First-principles data

According to DFT (r2SCAN), GaIn2N3 [No. 33] has a shear modulus of 71 GPa and a Young's modulus of 186 GPa.
According to DFT (r2SCAN), Pt5Ge2 [C2/c] has a net moment of 0.0 μB/atom.
According to DFT (r2SCAN), the (10-14) CuNdO3 surface [No. 167] has a surface energy of 1.2 J/m2.
At the DFT (r2SCAN) level, RuO2 [No. 60] shows a largest atomic moment of 0.78 μB, a magnetisation of 0.00 T, a size of the spin polarisation at Fermi level of 0.00 % and a lead of parallel spins over the best other order of -65 meV per magnetic atom.
Experiment gives Hg2Te2O7 (C2/c) a volume of 13.35 Å³/atom (diffraction). According to DFT (r2SCAN), α-Hg2Te2O7 has a volume of 14 Å³/atom.
At the hybrid DFT (HSE06) level, GaZn2Sr2LiN4 [No. 8] shows a theoretical band gap of 2.1 eV.
According to r2SCAN+U (on a learned potential's structures, which DFT didn't relax again where its forces were small, with any size correction from that potential's own relaxations), LaFeGe2O7 [P3221] (ion: Cu, by: interstitial, directions: 1) has a migration barrier for interstitial Cu along the easiest path of 1.38 eV.
At the DFT (r2SCAN) level, MnSc3Zr4N8 [C222] shows a shear modulus of 162 GPa and a Young's modulus of 394 GPa.